At the DFT-PBE level, zincblende GaN(110) surface (d_slab = 11.3 Å) (remark: doubtful: it includes the strain energy of another functional's geometry) shows a surface energy of 1.88 J/m2.

At the DFT-HSE06 level, cubic BaZrO3 shows a computed widest gap near the Fermi level of 4.532 eV and a computed gap between filled and empty levels of 4.532 eV. In the lab, it shows a band gap of 4.74 eV (cubic perovskite, UV-visible transmittance).

According to DFT-PBEsol, ZnInGaTe4 (space group I-4) has a bulk modulus of 33 GPa.

According to DFT-PBEsol, RuNiGaAl (space group P4mm, No. 99) has a lattice constant a of 2.989 Å, a lattice constant c of 5.670 Å, a density of 8.408 g/cm³, a mean distance to the nearest neighbour of 2.537 Å and a shortest distance between two atoms of 2.526 Å.

According to MACE-MPA-0 (machine-learned potential), the (110) surface of AlTaO4 (space group I41md) (6.9 Å film) has a surface energy of 1.09 J/m2.

According to PET-OMat-S (machine-learned potential), IrPtSi2(100) surface (space group Pmn21, No. 31) (d_slab = 3.5 Å) has a surface energy of 1.35 J/m2.

According to DFT-PBE, Al_{Si} (site 1 of 2) in HfSiC2 (space group P3m1, No. 156) (1-in-8 replacement) has a substitution energy of 0.95 eV.

According to DFT (LDA), ScGa2 (space group Fd-3m, No. 227) has a density of states within about 0.4 eV of the Fermi level of 0.468 states/eV per atom.

According to DFT-PBEsol, CaSb2 (space group Cmcm, No. 63) has a density of states within about 0.4 eV of the Fermi level of 0.334 states/eV per atom.

According to PBE+rVV10L, ScInGa2O6(10-10) surface (space group P-3m1, No. 164) (d_slab = 11.5 Å) has an electron affinity of 4.53 eV.

At the MACE-MPA-0 (machine-learned potential) level, VAg3(111) surface (space group Pm-3m, No. 221) (d_slab = 4.8 Å) shows a surface energy of 0.76 J/m2.

At the HSE06@PBE level, the (010) surface of Ga2AlAs3 (space group Imm2) (12.1 Å film) shows a computed smallest direct gap of 2.051 eV.

At the SevenNet-l3i5+D3(BJ) (machine-learned potential) level, neutral V_{Cd} in Lu4NiCd (space group F-43m, No. 216) (24-atom supercell, referenced to the pure elements) shows a defect formation energy of 1.62 eV.

At the DFT-HSE06 level, a sheet of In2Sb2Te3Se3 shows a computed band gap of 0.69 eV.

At the PBE+D3(BJ) level, LiPO2H2 (space group C2/m, No. 12) shows a computed band gap of 5.24 eV.

At the optB86b-vdW level, a 2D sheet of C (space group R-3m, No. 166) (1 ML) (remark: doubtful) shows a work function of 4.36 eV. In the lab, C (graphene, P63/mmc) shows a work function of 4.6 eV (monolayer).